Simulation summary

Crystal; Symmetry; Case; measured; Theory; Remark; Result
hexagonal MgSrSi4; P6/mmm, No. 191; -; -; MS1; -; formation energy 0.07 eV per atom
Pt2Mo-type Ni2Mo; -; -1.5% (001) biaxial strain; -; DFT (PBEsol); -; lowest optical phonon at the zone centre (negative if imaginary) 169.8 cm⁻¹
trigonal AlMo2ZrN4; P3m1, No. 156; -; -; AM05; doubtful: it includes the strain energy of another functional's geometry; formation energy -0.63 eV per atom
hexagonal GaSr3PO3; P6_3/mmc, No. 194; -; -; DFT (PBEsol); without LO-TO splitting; highest zone-center phonon 794 cm⁻¹
orthorhombic TaAs; Immm, No. 71; with the lattice vectors of TaSi; unstrained TaAs (I41md): resistivity = 35 μΩ cm (single crystal, 300 K); DFT (PBEsol); -; phonon-limited resistivity at 300 K 35.5 μΩ cm
monoclinic TaLa2NaS3O3; Pc, No. 7; -; -; DFT (r2SCAN); -; volume 19.6 Å³ per atom
rhombohedral Al2Ga2PSb3; R3m, No. 160; -; -; r²SCAN+SOC; -; formation energy -0.27 eV per atom
Ru5Cu; P-6m2; -; -; MACE-MPA-0 (machine-learned potential); -; "shear modulus (Hill average) 146.9 GPa; Young's modulus (Hill average) 374.8 GPa; elastic constant C11 529.8 GPa; elastic constant C12 175.3 GPa; elastic constant C13 161.1 GPa; elastic constant C33 458.9 GPa"
rhombohedral Pt2Ti2GeSi; R3m, No. 160; -; -; DFT-LDA; -; computed smallest direct gap 1.157 eV
K2BiO3F; I4mm; -; -; hybrid DFT (HSE06); -; computed smallest direct gap 1.721 eV
BaNaAuF6; C2; -; -; hybrid DFT (HSE06); -; computed smallest direct gap 4.024 eV
triclinic Y4Se5S; P-1, No. 2; -; -; DFT (PBEsol); -; volume 27.1 Å³ per atom
LuNbO4; P2/c; -; -; HSEsol+SOC; -; computed smallest direct gap 5.163 eV
rhombohedral Al4InN4Sb; R3m, No. 160; -; -; rev-vdW-DF2; doubtful: it includes the strain energy of another functional's geometry; formation energy -0.85 eV per atom
trigonal TiPtTe3S; P3m1, No. 156; -; -; rVV10; -; "density of states within about 0.2 eV of the Fermi level 0.670 states/eV per atom; spin polarisation near the Fermi level 47.62 %; shear modulus (Hill average) 18.52 GPa; Young's modulus (Hill average) 48.14 GPa; elastic constant C11 95.45 GPa; elastic constant C12 36.46 GPa"
Y2ScAg; P4mm; -; -; DFT-LDA; -; volume 24.1 Å³ per atom
monoclinic Pb3Sn3S2Se4; C2, No. 5; (010) plane strained biaxially by +1%, remaining dimensions unchanged; -; DFT (PBEsol); without LO-TO splitting; highest zone-center phonon 190 cm⁻¹
rhombohedral BiRbSTe; R3m, No. 160; -; -; PET-OMat-S+D3(BJ) (machine-learned potential); -; formation energy -0.74 eV per atom
orthorhombic In2CdGeSb2As2; Fmm2, No. 42; -; -; DFT (PBEsol); -; formation energy -0.04 eV per atom
WZrTi2N4; Pmm2; -; -; mBEEF; -; density of states within about 0.2 eV of the Fermi level 0.468 states/eV per atom
monoclinic HfSc2O5; C2/c, No. 15; with the lattice vectors of Lu2HfO5; -; r²SCAN+D3(BJ)-ATM; -; "mean electronic relative permittivity 4.250; long-wavelength refractive index (mean over directions) 2.062"
monoclinic TaInO4; C2/m, No. 12; uniaxially strained by +0.75% along [010]; -; hybrid DFT (HSE06); -; "computed smallest direct gap 5.733 eV; energy relative to the unstrained cell 0.586 meV/atom; uniaxial stress, positive in tension 1.754 GPa"
monoclinic Sn2TiSe6; C2/m, No. 12; -; -; HSE06+D3(BJ); -; computed smallest direct gap 0.924 eV
cubic NiCa4; Pm-3m, No. 221; -; -; PET-OMat-S (machine-learned potential); -; lowest optical phonon at the zone centre (negative if imaginary) 75.84 cm⁻¹
trigonal Y2Cs2S3Te; P3m1, No. 156; -; -; MACE-MPA-0 (machine-learned potential); -; "shear modulus (Hill average) 21.99 GPa; Young's modulus (Hill average) 54.73 GPa; elastic constant C11 65.24 GPa; elastic constant C12 21.16 GPa; elastic constant C13 19.96 GPa; elastic constant C33 68.28 GPa"
rhombohedral Ge2S3; R-3, No. 148; under uniaxial strain of +2% in the [0001] direction, other dimensions fixed; -; rVV10; -; lowest optical phonon at the zone centre (negative if imaginary) 70.68 cm⁻¹
HfZr2Co3Zn3In3; Imm2; +0.5% biaxial strain in the (001) plane; -; DFT (PBEsol); without LO-TO splitting; highest zone-center phonon 231 cm⁻¹
cubic Ta3Te; Pm-3n, No. 223; -; -; r²SCAN-L; -; density of states within about 0.2 eV of the Fermi level 0.527 states/eV per atom
tetragonal Fe2Pb2OS2F2; I4/mmm, No. 139; -; -; optB88-vdW; -; magnetic moment 0.86 μB per atom
cubic ZnCuNiZr; F-43m, No. 216; -; -; r²SCAN-L; -; volume 14.5 Å³ per atom
orthorhombic Pd2MoTa; Cmmm, No. 65; -; -; DFT (PBEsol); -; bulk modulus 244 GPa
orthorhombic Ga2S3; Imm2, No. 44; -0.5% (001) biaxial strain; -; DFT (r2SCAN); -; "longest distance from S to its first shell of neighbours 2.319 Å; strain normal to the (001) plane 0.451 %"